Compound & Space group & Case & Method & Remark & Result & observed \\
\hline
Sn5Ge6C & P3m1 & - & r²SCAN & - & lattice constant a 4.187 Å; lattice constant c 20.64 Å; density 5.518 g/cm³; mean distance to the nearest neighbour 2.467 Å & - \\
Pb2TiO4 & I4/mmm & at 12 GPa & HSE & - & lattice constant a 3.807 Å; lattice constant c 12.55 Å; density 9.612 g/cm³; mean distance to the nearest neighbour 2.070 Å & - \\
intermetallic Gd2Rh3Al & R-3m & at 5 GPa & GGA-PBEsol & - & lattice constant a 5.514 Å; lattice constant c 11.57 Å; density 10.63 g/cm³; mean distance to the nearest neighbour 2.617 Å; shortest distance from Rh to its first shell of neighbours 2.500 Å; longest distance from Rh to its first shell of neighbours 3.134 Å & - \\
intermetallic V6Cr2Mo3In & Immm & at 9 GPa & r²SCAN & - & lattice constant a 4.245 Å; lattice constant b 6.031 Å; lattice constant c 12.63 Å; density 8.344 g/cm³; mean distance to the nearest neighbour 2.530 Å; shortest distance from Mo to its first shell of neighbours 2.508 Å & - \\
C10H8BCl2N2 & P-1 & at 1 GPa & HSE06+D3 & - & lattice constant a 6.766 Å; lattice constant b 8.519 Å; lattice constant c 9.103 Å; density 1.651 g/cm³; mean distance to the nearest neighbour 1.217 Å; shortest distance from N to its first shell of neighbours 1.347 Å & C10H8BCl2N2 (P-1): a = 6.899, b = 8.749, c = 9.278 Å (100 K, X-ray diffraction, on the paper's own axes) \\
gold vanadium fluoride AuVF6 & R-3 & under uniaxial strain of +3% in the [0001] direction & HSE & - & lattice constant a 5.405 Å; lattice constant c 15.41 Å; density 4.623 g/cm³; mean distance to the nearest neighbour 1.870 Å; shortest distance from Au to its first shell of neighbours 2.485 Å; longest distance from Au to its first shell of neighbours 2.485 Å & - \\
Pb5Mg2Se2Te5 & R3m & +1.5% biaxial strain in the (0001) plane & HSE & - & lattice constant a 4.471 Å; lattice constant c 75.10 Å; density 7.205 g/cm³; mean distance to the nearest neighbour 3.091 Å; shortest distance from Se to its first shell of neighbours 2.908 Å; longest distance from Se to its first shell of neighbours 3.147 Å & - \\
intermetallic ZrPdHg2 & P4/mmm & - & r²SCAN & - & lattice constant a 4.154 Å; lattice constant c 4.605 Å; density 12.51 g/cm³; mean distance to the nearest neighbour 2.937 Å & - \\
manganese copper antimonide Mn2Cu9Sb & P4/mmm & - & GGA-PBEsol & - & lattice constant a 3.763 Å; lattice constant c 10.80 Å; density 8.727 g/cm³; mean distance to the nearest neighbour 2.561 Å; shortest distance from Mn to its first shell of neighbours 2.538 Å; longest distance from Mn to its first shell of neighbours 2.661 Å & - \\
Rb2WClI2Br3 & Fmm2 & under uniaxial strain of +1% in the [100] direction & r²SCAN & - & lattice constant a 10.95 Å; lattice constant b 11.11 Å; lattice constant c 10.40 Å; density 4.639 g/cm³; mean distance to the nearest neighbour 2.817 Å; shortest distance from Rb to its first shell of neighbours 3.770 Å & - \\
CdSbP & C2 & - & r²SCAN & - & lattice constant a 4.779 Å; lattice constant b 11.59 Å; lattice constant c 6.254 Å; density 5.462 g/cm³; mean distance to the nearest neighbour 2.469 Å; β of the conventional cell 111.4 ° & - \\
Zn3STe2 & C222 & -1.5% biaxial strain in the (001) plane & HSE & - & lattice constant a 4.180 Å; lattice constant b 6.918 Å; lattice constant c 9.484 Å; density 5.854 g/cm³; mean distance to the nearest neighbour 2.543 Å; shortest distance from S to its first shell of neighbours 2.448 Å & - \\
zirconium tantalum platinum germanide ZrTa3Pt2Ge4 & Cm & under uniaxial strain of -1% in the [001] direction & r²SCAN & - & lattice constant a 10.54 Å; lattice constant b 3.731 Å; lattice constant c 9.632 Å; density 13.00 g/cm³; mean distance to the nearest neighbour 2.548 Å; shortest distance from Ge to its first shell of neighbours 2.394 Å & - \\
iron aluminum silicide FeAlSi2 & Cmcm & - & r²SCAN & - & lattice constant a 3.478 Å; lattice constant b 8.324 Å; lattice constant c 7.070 Å; density 4.510 g/cm³; mean distance to the nearest neighbour 2.350 Å; shortest distance from Al to its first shell of neighbours 2.355 Å & - \\
InGa6P7 & I-4m2 & - & HSE & - & lattice constant a 3.898 Å; lattice constant c 38.75 Å; density 4.230 g/cm³; mean distance to the nearest neighbour 2.380 Å; shortest distance from Ga to its first shell of neighbours 2.365 Å; longest distance from Ga to its first shell of neighbours 2.374 Å & - \\
VPO5 & P42/mbc & -1% uniaxial strain along [001] & r²SCAN & - & lattice constant a 9.134 Å; lattice constant c 8.562 Å; density 3.011 g/cm³; mean distance to the nearest neighbour 1.538 Å; shortest distance from V to its first shell of neighbours 1.561 Å; longest distance from V to its first shell of neighbours 1.561 Å & unstrained VPO5 (P42/mbc): a = 9.055, c = 8.608 Å (powder X-ray diffraction) \\
Ta2TiSi2C5 & P3m1 & P3m1 order with 40% unlike pairs & r²SCAN & - & lattice constant a 3.230 Å; lattice constant c 13.76 Å; density 7.025 g/cm³; mean distance to the nearest neighbour 1.970 Å & - \\
intermetallic Ni3Cu6Sn2Bi & P3m1 & - & r²SCAN & - & lattice constant a 4.235 Å; lattice constant c 10.90 Å; density 9.846 g/cm³; mean distance to the nearest neighbour 2.561 Å & - \\
cobalt tungsten silicide Co2WSi3 & P-4m2 & +0.8% equibiaxial strain in (001) & HSE & - & lattice constant a 3.863 Å; lattice constant c 5.361 Å; density 8.012 g/cm³; mean distance to the nearest neighbour 2.348 Å; shortest distance from Si to its first shell of neighbours 2.342 Å; longest distance from Si to its first shell of neighbours 2.359 Å & - \\
CaGe4O9 & C2 & -1% equibiaxial strain in (010) & r²SCAN & - & lattice constant a 7.146 Å; lattice constant b 11.23 Å; lattice constant c 4.680 Å; density 4.674 g/cm³; mean distance to the nearest neighbour 1.804 Å; shortest distance from O to its first shell of neighbours 1.740 Å & unstrained CaGe4O9 (hexagonal): density 4.61 g/cm³ \\
intermetallic Ru3CuGa4 & R-3m & - & r²SCAN & - & lattice constant a 4.240 Å; lattice constant c 20.68 Å; density 9.991 g/cm³; mean distance to the nearest neighbour 2.552 Å; shortest distance from Ga to its first shell of neighbours 2.528 Å; longest distance from Ga to its first shell of neighbours 2.986 Å & - \\
wurtz-stannite AgCd2GaS4 & - & under uniaxial strain of -1.2% in the [001] direction & r²SCAN & - & lattice constant a 8.210 Å; lattice constant b 6.955 Å; lattice constant c 6.555 Å; density 4.709 g/cm³; mean distance to the nearest neighbour 2.377 Å; shortest distance from Ag to its first shell of neighbours 2.557 Å & AgCd2GaS4 (Pmn21): a = 8.139, b = 6.939, c = 6.601 Å (on the paper's own axes); unstrained AgCd2GaS4 (orthorhombic, Pmn21): density 4.726 g/cm³ (X-ray density) \\
intermetallic Mn3Fe4Co & P2/m & - & GGA-PBEsol & - & lattice constant a 2.397 Å; lattice constant b 3.962 Å; lattice constant c 9.084 Å; density 8.643 g/cm³; mean distance to the nearest neighbour 2.384 Å; β of the conventional cell 95.12 ° & - \\
Cd3Hg2Zn3S8 & P3m1 & -1.5% uniaxial strain along [0001] & r²SCAN & - & lattice constant a 4.038 Å; lattice constant c 26.29 Å; density 5.327 g/cm³; mean distance to the nearest neighbour 2.430 Å; shortest distance from Zn to its first shell of neighbours 2.312 Å; longest distance from Zn to its first shell of neighbours 2.425 Å & - \\
HfVS3Te & P3m1 & +1.5% biaxial strain in the (0001) plane & r2SCAN+rVV10 & - & lattice constant a 3.623 Å; lattice constant c 12.18 Å; density 5.436 g/cm³; mean distance to the nearest neighbour 2.521 Å; shortest distance from Te to its first shell of neighbours 2.796 Å; longest distance from Te to its first shell of neighbours 2.796 Å & - \\
LaF2I & R-3m & -1.5% equibiaxial strain in (0001) & r2SCAN+D3(BJ) & - & lattice constant a 4.145 Å; lattice constant c 34.80 Å; density 5.846 g/cm³; mean distance to the nearest neighbour 2.640 Å; shortest distance from La to its first shell of neighbours 2.400 Å; longest distance from La to its first shell of neighbours 2.637 Å & - \\
hafnium tantalum telluride HfTa2Te6 & C2/m & - & r2SCAN+D3(BJ) & - & lattice constant a 15.02 Å; lattice constant b 3.765 Å; lattice constant c 9.503 Å; density 8.608 g/cm³; mean distance to the nearest neighbour 2.794 Å; β of the conventional cell 110.3 ° & - \\
intermetallic FeCo7 & Fm-3m & - & GGA-PBEsol & - & lattice constant a 6.949 Å; density 9.271 g/cm³; mean distance to the nearest neighbour 2.457 Å; shortest distance from Fe to its first shell of neighbours 2.457 Å; longest distance from Fe to its first shell of neighbours 2.457 Å & - \\
Ti4GeC2P & P-6m2 & - & r²SCAN & - & lattice constant a 3.144 Å; lattice constant c 12.15 Å; density 5.094 g/cm³; mean distance to the nearest neighbour 2.264 Å; shortest distance from Ge to its first shell of neighbours 2.743 Å; longest distance from Ge to its first shell of neighbours 2.743 Å & - \\
Rb2TlTb3S6 & C2/m & at 1 GPa & GGA-PBEsol & - & lattice constant a 6.909 Å; lattice constant b 11.96 Å; lattice constant c 7.779 Å; density 5.648 g/cm³; mean distance to the nearest neighbour 2.846 Å; shortest distance from Tl to its first shell of neighbours 3.202 Å & - \\
N & P21 & at 2 GPa & r2SCAN+D3(BJ) & doubtful & lattice constant a 3.285 Å; lattice constant c 3.401 Å; mean distance to the nearest neighbour 1.106 Å & - \\
TaMoRuCo4Rh & Amm2 & under uniaxial strain of +3% in the [100] direction & r²SCAN & - & lattice constant a 4.303 Å; lattice constant b 5.214 Å; lattice constant c 8.979 Å; density 11.81 g/cm³; mean distance to the nearest neighbour 2.519 Å; shortest distance from Mo to its first shell of neighbours 2.533 Å & - \\